Computed values

At the PBEsol level, PtZn3SiS2 (space group R-3m) shows a volume of 17 Å³ per atom.
At the PBEsol level, HfTiMo2 (space group P2/m) (3 GPa) shows a volume of 16 Å³ per atom.
According to PET-OMat-S (machine-learned potential), Ba2ZrVO6 (space group P4/mmm) has a volume of 14 Å³ per atom.
At the SevenNet-0+D3(BJ) (machine-learned potential) level, CdInAlO4 (space group R3m) shows a volume of 12 Å³ per atom.
According to PET-OMat-S (machine-learned potential), GaIn2BP4 (space group Pm) has a volume of 21 Å³ per atom.
At the PBE level, W3ReFe8 (space group P3m1) (remark: doubtful) shows a volume of 12 Å³ per atom.
At the PET-OMAD-S (machine-learned potential) level, LiSi2N3 (space group Cmc21) shows a volume of 10 Å³ per atom.
At the revTPSS level, PbGe5 (space group I-4m2) shows a volume of 26 Å³ per atom.
At the PBEsol level, Ru2Ni2CuAl5 (space group P2/m) (+1.2% uniaxial strain parallel to [001]) shows a volume of 13 Å³ per atom.
As measured, LaScO3 (Pnma) has a volume of 13.31 Å³/atom (diffraction). According to PBE, lanthanum scandium oxide (space group P3m1) has a volume of 14 Å³ per atom.
According to PBEsol, L10 NiCu (+1% uniaxial strain parallel to [110]) has a volume of 11 Å³ per atom.
According to PBE, GaVC2 (space group P3m1) has a volume of 12 Å³ per atom.
At the PET-OMat-S (machine-learned potential) level, TaRuCoAl (space group P4mm) shows a volume of 14 Å³ per atom.
When unstrained Ni3Fe (Pm-3m) is measured, the volume is 11.14 Å³/atom (diffraction). At the MACE-MPA-0 (machine-learned potential) level, Ni3Fe (space group I4/mmm) (-0.75% uniaxial strain parallel to [110]) shows a volume of 11 Å³ per atom.
According to PET-OMat-S (machine-learned potential), PtNi3SiGe3 (space group Pm) (+0.8% biaxial strain in the (001) plane) has a volume of 14 Å³ per atom.
According to PBE+D3(BJ), W4SeS7 (space group Cm) ((100) in-plane biaxial strain of -0.8%) has a volume of 17 Å³ per atom.